Simulation summary

Compound	Symmetry	Case	measured	Functional	Computed E_g [eV]
Hg2CdTe3	P3m1, trigonal	(11-20) surface, 9.2 Å film	-	r2SCAN	1.16
ordered Hg0.5Zn0.5Te	P3m1, trigonal	(11-20) surface, 6.7 Å film	-	PBEsol	1.55
Sn2GePb	P3m1	(11-20) surface, 9.0 Å film	-	PBEsol	0.00
ordered ZnSe0.75Te0.25	P1, triclinic	-	-	LDA	0.82
ordered Cd0.5Zn0.5Te	P3m1, trigonal	-	-	PBE0@PBE	2.13
SnHfS4	Imma, orthorhombic	(110) surface, 5.1 Å film	-	rev-vdW-DF2	1.04
WGeSi	Cmcm, orthorhombic	-	-	RPBE	0.00
zirconia	-	thin (100)-oriented layer, about 7 Å thick	-	r2SCAN	3.96
Al5GaSbAs5	Pm, monoclinic	-	-	HSE06@PBE	1.47
ordered PbS0.5Se0.5	P4/mmm, tetragonal	(110) surface, 12.0 Å film	bulk PbS0.5Se0.5 (alloy, Fm-3m): band gap = 0.33 eV (300 K)	LDA	0.93
AlB5N5As	P1, triclinic	-	-	r2SCAN+D3(BJ)-ATM	0.00
SnHfO4	Cmmm, orthorhombic	(100) surface, 10.1 Å film	-	HSE06@PBE	2.83